With DFT (PBEsol), we obtain for SnFe₇Nb₄ in P-3m1, No. 164 a bulk modulus of 216 GPa. With r2SCAN+rVV10, we obtain for rock-salt ScAs in Fm-3m a bulk modulus of 94 GPa. Calculations on FePO4 in Cmcm with r2SCAN+U yield a bulk modulus of 111 GPa. Measurements on it find a bulk modulus of 104 GPa (high-pressure neutron powder diffraction). With r2SCAN meta-GGA, we obtain for calcium carbonate in C2/c, No. 15 a bulk modulus of 103 GPa. Experimentally, CaCO3 (calcite, R-3c) has a bulk modulus of 76.8 GPa. With r2SCAN+U, we obtain for Cu₈GeSi₃O₁₆ in P-4m2, No. 115 a bulk modulus of 117 GPa. With r2SCAN meta-GGA, we obtain for hexagonal lithium iodide a bulk modulus of 16 GPa. As measured, LiI (Fm-3m) has a bulk modulus of 19.2 GPa. With r2SCAN+U, we obtain for Fe₆Ni₃TeO₁₅ in R3c, No. 161 a bulk modulus of 200 GPa. Calculations on ZrCo₂Ge in Fm-3m, No. 225 with r2SCAN meta-GGA yield a bulk modulus of 179 GPa.